First-principles data

compound	space group	system	observed	theory	remark	result
InAgRb$_{2}$F$_{6}$	Fm-3m	-	-	rSCAN	-	mean electron mass 0.47 m_e
2H-Si$_{0.5}$Ge$_{0.5}$	-	-	-	MS2	-	bulk modulus 88 GPa
ordered W$_{0.25}$Mo$_{0.75}$Te$_{2}$	Pmm2	-	-	optB86b-vdW	doubtful: it includes the strain energy of another functional's geometry	energy of formation -0.2 eV/atom
BeZrSi	P6$_{3}$/mmc	-2% (11-20) biaxial strain	-	DFT (LDA)	-	computed band gap 0.0 eV
AlSc$_{8}$BN$_{10}$	R-3m	-	-	PET-OMAD-S (machine-learned potential)	without LO-TO splitting	top optical phonon 687 cm-1
iron monoantimonide (FeSb)	P6$_{3}$/mmc	(0001)-layered antiferromagnetic order	-	WC	-	density of states within about 0.4 eV of the Fermi level 1.282 states/eV per atom; largest spin moment on one atom 0.000 μB
ScZnAlC2	P-4m2	at 4.5 GPa	-	PBE0	-	computed smallest direct gap 2.136 eV
In2O3	P-3m1	-	In2O3 (R-3c): volume 12.61 Å³/atom (diffraction)	DFT-PBEsol	-	volume 13 Å³/atom
ScGaN2	P3m1	on the lattice of ScInN2	-	DFT-PBEsol	-	mean distance to the nearest neighbour 2.071 Å; mean distance from the Ga site to its 4 nearest neighbours 2.101 Å
AlNbAs2Cl2	P2/m	-	-	r²SCAN+rVV10	-	computed band gap 0.0 eV
InNi$_{2}$Sb	Fm-3m	under 6 GPa pressure	-	DFT-PBE	-	density of states within about 0.2 eV of the Fermi level 0.483 states/eV per atom; mean Fermi velocity 4.678 10⁵ m/s
Ru$_{6}$MoCr	Pmm2	-	-	DFT-PBE	-	density 11.35 g/cm³; mean distance to the nearest neighbour 2.650 Å; lattice constant a 4.296 Å; lattice constant b 5.450 Å; lattice constant c 4.713 Å; mean distance from the Ru site to its 12 nearest neighbours 2.693 Å
β-Ge3N4	P63/m	+1% biaxial strain in the (0001) plane	unstrained Ge3N4 (Fd-3m): highest zone-centre phonon 856 cm⁻¹ (powder, Raman spectroscopy)	DFT-PBEsol	without LO-TO splitting	top optical phonon 874 cm-1
NbPI	P-6m2	-	-	DFT-PBEsol	-	density of states within about 0.4 eV of the Fermi level 0.559 states/eV per atom
Hg2SSe	P3m1	+2% uniaxial strain along [0001]	-	vdW-DF	-	lowest optical phonon at the zone centre (negative if imaginary) 25.32 cm⁻¹
Mg$_{3}$HgS$_{2}$Se$_{2}$	P3m1	-3% (11-20) biaxial strain	-	WC	-	computed smallest direct gap 0.977 eV
Cr$_{2}$NbSi$_{6}$	C222	(001) biaxial strain, ε$_{∥}$ = +2%, ε$_{⊥}$ = 0	-	TPSS	-	density of states within about 0.2 eV of the Fermi level 0.446 states/eV per atom
TaNbC2	P-6	+1.2% biaxial strain in the (0001) plane	-	DFT-PBEsol	-	lattice constant a 5.309 Å; lattice constant c 5.946 Å; density 10.22 g/cm³; mean distance to the nearest neighbour 2.158 Å; shortest distance from C to its first shell of neighbours 2.138 Å; longest distance from C to its first shell of neighbours 2.209 Å
anatase titanium dioxide	I4$_{1}$/amd	uniaxial strain ∥ [110]: -0.5%	unstrained TiO2 (anatase, I41/amd): smallest direct gap 3.98 eV (experiment quoted from earlier work)	GW (G₀W₀@PBEsol)	-	computed smallest direct gap 3.962 eV
MoW$_{2}$O$_{9}$	Cmmm	[010], [100] shear strain component = +3.38%	-	DFT-PBEsol	doubtful: the gap is so narrow that the bands may be inverted	mean electron mass 0.22 m_e
MnRbCsCl$_{4}$	I4mm	(001)-layered antiferromagnetic order	-	PBE0	-	computed band gap 5.2 eV
CuW$_{3}$	Cmmm	under 4.5 GPa pressure	-	PET-OMat-S (machine-learned potential)	-	volume 15 Å³/atom
In$_{4}$P$_{2}$AsSb	R3m	-	-	DFT (r2SCAN)	-	lowest optical phonon at the zone centre (negative if imaginary) 32.22 cm⁻¹
Zn2SnGeO6	R3	+1.2% biaxial strain in the (0001) plane	-	DFT (LDA)	-	mean in-plane stress, positive in tension 4.956 GPa